When Bi₂Mn₂O₃Se₂ (I4/mmm) is calculated with HSE (remark: not the ground state), the largest on-site spin moment is 3.971 μ_B. We ran GGA-PBE on rutile NiF₂ and found that its largest on-site spin moment is 1.639 μ_B. Measurements on it find an ordered moment of 1.96 μB (rutile with small orthorhombic distortion below TN, single crystal, for Ni, 10 K, high-energy nonresonant magnetic x-ray diffraction). When SbFeO2F2 (C2/c) (at 4 GPa) is calculated with r²SCAN, the largest on-site spin moment is 4.154 μ_B. When NiZnTe₃O₈ (C2) is calculated with r²SCAN, the largest on-site spin moment is 1.690 μ_B.